Calculated properties

Within HSE06+D3(BJ), TaPt2SSe5 in P3m1 is found to have a volume of 19.7 Å^3/atom.
FeIr2Rh in I-4m2 (at 4 GPa) was studied in hybrid DFT (HSE06), where its volume equals 13.5 Å^3/atom.
Within BEEF-vdW, HfZrGa in P4/nmm is found to have a volume of 20.7 Å^3/atom.
Within vdW-DF, orthorhombic Cd2ZrO4 in #74 is found to have a volume of 15.2 Å^3/atom.
Within r2SCAN0, Na3LuO3 in Pm-3m is found to have a volume of 13.6 Å^3/atom.
monoclinic Hg2Ge2Sb3As in #5 was studied in DFT (r2SCAN), where its volume equals 29.9 Å^3/atom.
Within DFT-PBEsol, tetragonal Ta7Mo in #123 is found to have a volume of 17.3 Å^3/atom.
Within DFT-PBEsol, tetragonal MgAgCu in #129 (remark: doubtful: it relaxed to a cell whose proportions differ from the given one's by over 8%) is found to have a volume of 15.5 Å^3/atom.
orthorhombic CdZn2S2Se in #44 was studied in vdW-DF3-opt2, where its volume equals 22.4 Å^3/atom.
Within DFT (LDA), tetragonal LaAgGa2Al in #119 is found to have a volume of 19.3 Å^3/atom.
Within TM, triclinic LiS in #2 is found to have a volume of 17.3 Å^3/atom.
Within DFT (r2SCAN), orthorhombic W2TaNbC4 in #47 is found to have a volume of 10.8 Å^3/atom.
tetragonal Ti2WCu in #123 was studied in hybrid DFT (HSE06), where its volume equals 15.3 Å^3/atom.
tetragonal Y4Co2Pt2BC in #139 was studied in DFT (r2SCAN), where its volume equals 18.0 Å^3/atom.
Within DFT (LDA), rhombohedral ordered SnP0.5As0.5 in #160 is found to have a volume of 30.0 Å^3/atom.
tetragonal Sn3CGe2 in #119 was studied in DFT (LDA), where its volume equals 22.7 Å^3/atom.
Within hybrid DFT (HSE06), orthorhombic Y2Fe4Si3Ge in #38 is found to have a volume of 14.9 Å^3/atom.
IrGe2 in Fm-3m was studied in PET-OMat-S (machine-learned potential), where its volume equals 17.9 Å^3/atom.
Mg3ZnGe8 in R-3m was studied in AM05, where its volume equals 20.5 Å^3/atom.
tetragonal CaMg2Zn3 in #123 was studied in DFT (r2SCAN), where its volume equals 19.5 Å^3/atom.
tetragonal Lu4Ti2MgZnN2 in #139 was studied in HISS, where its volume equals 18.3 Å^3/atom.
Within DFT-PBEsol, orthorhombic ordered Al0.5In0.5Sc in #47 is found to have a volume of 20.2 Å^3/atom.
orthorhombic BiNbO4 in #36 (+1.5% uniaxial deformation along [010]) was studied in hybrid DFT (HSE06), where its volume equals 14.1 Å^3/atom. Experimentally, unstrained BiNbO4 (P-1) has a volume of 13.55 Å³/atom (diffraction).
Within DFT (r2SCAN), tetragonal HfNbSi2As2 in #99 is found to have a volume of 16.9 Å^3/atom.
Within hybrid DFT (HSE06), cubic Hf4N in #221 (-1.5% uniaxial deformation along [001]) is found to have a volume of 18.2 Å^3/atom.
Ra2PdO3 in Immm was studied in HISS, where its volume equals 18.5 Å^3/atom.
L12 NbIr3 (+3% uniaxial deformation along [110]) was studied in OFR2, where its volume equals 14.9 Å^3/atom. Experimentally, unstrained NbIr3 (Pm-3m) has a volume of 14.75 Å³/atom (diffraction).
Within DFT (r2SCAN), tetragonal Er2BiN2 in #139 is found to have a volume of 19.5 Å^3/atom.
trigonal BaTa2O6 in #162 (biaxially strained by +1.6% in the (0001) plane) was studied in DFT (r2SCAN), where its volume equals 15.9 Å^3/atom.
Within MACE-MPA-0+D3(BJ) (machine-learned potential), kesterite-type Cu2ZnGeS4 (biaxially strained by +1.5% in the (110) plane) is found to have a volume of 18.7 Å^3/atom.
Within r2SCAN+rVV10, tetragonal HfCo2B2 in #139 is found to have a volume of 9.9 Å^3/atom.
monoclinic Ca2La4CoNi3 in #8 was studied in MACE-MPA-0 (machine-learned potential), where its volume equals 26.5 Å^3/atom.